{"formula": "monoclinic Mn3WO8", "sg": "C2/m", "case": "on the lattice of CrMn3O8", "xc": "DFT-PBE", "magnetic moment per atom [μB/atom]": 0.3}
{"formula": "monoclinic MnMgSeTe", "sg": "Pm", "case": "+2% uniaxial strain along [001]", "xc": "DFT-PBEsol", "magnetic moment per atom [μB/atom]": 0.0}
{"formula": "SrV2P4O14", "sg": "P-1", "case": "-1.5% uniaxial strain along [010]", "xc": "DFT-PBEsol", "magnetic moment per atom [μB/atom]": 0.2}
{"formula": "monoclinic Co3LaB4O12", "sg": "C2", "xc": "DFT (r2SCAN)", "magnetic moment per atom [μB/atom]": 0.2}
{"formula": "trigonal NiFe", "sg": "P3m1", "xc": "SCAN", "magnetic moment per atom [μB/atom]": 1.7, "measured": "Fe0.5Ni0.5 (alloy, Fm-3m): saturation moment per atom = 1.65 μB (magnetisation)"}
{"formula": "monoclinic ordered Cs0.5Na3.5MnO3", "sg": "C2/m", "xc": "DFT (r2SCAN)", "magnetic moment per atom [μB/atom]": 0.0}
{"formula": "monoclinic ordered MoVS3.5Se0.5", "sg": "Pm", "case": "-3% uniaxial strain along [001], other dimensions held", "xc": "DFT (LDA)", "magnetic moment per atom [μB/atom]": 0.0}
{"formula": "hexagonal Co3Ir", "sg": "P-6m2", "xc": "DFT (LDA)", "magnetic moment per atom [μB/atom]": 0.0}
{"formula": "monoclinic Sn2Fe5MnGe2", "sg": "Cm", "case": "+3% uniaxial strain along [100], other dimensions held", "xc": "PBE+rVV10L", "magnetic moment per atom [μB/atom]": 1.1}
{"formula": "tetragonal Al2FeRu", "sg": "P4/mmm", "xc": "DFT (r2SCAN)", "remark": "doubtful", "magnetic moment per atom [μB/atom]": 0.5}
{"formula": "cubic NiCoRuTa", "sg": "F-43m", "xc": "DFT (r2SCAN)", "magnetic moment per atom [μB/atom]": 0.5}
{"formula": "Cs6NiCdO2", "sg": "P-6m2", "xc": "DFT (r2SCAN)", "magnetic moment per atom [μB/atom]": 0.0}
{"formula": "orthorhombic Fe2Mn2N", "sg": "Cmmm", "xc": "PW91", "magnetic moment per atom [μB/atom]": 1.7}
{"formula": "VCr2AlO6", "sg": "R3", "xc": "HSEsol", "remark": "not the ground state", "magnetic moment per atom [μB/atom]": 0.8}
{"formula": "cubic manganese sulfide", "sg": "Fm-3m", "xc": "DFT (LDA)", "magnetic moment per atom [μB/atom]": 1.8}
{"formula": "Ba2RuNbO6", "sg": "P4/mmm", "case": "-1.5% biaxial strain in the (110) plane", "xc": "DFT-PBEsol", "magnetic moment per atom [μB/atom]": 0.1}